DFT results

We ran RPBE on Heusler Co2TiSn in Fm-3m, #225 and found that its E_f is -0.3 eV per atom. Experiment gives it a formation enthalpy of -154 kJ/mol (powder, 298 K, high-temperature direct synthesis calorimetry).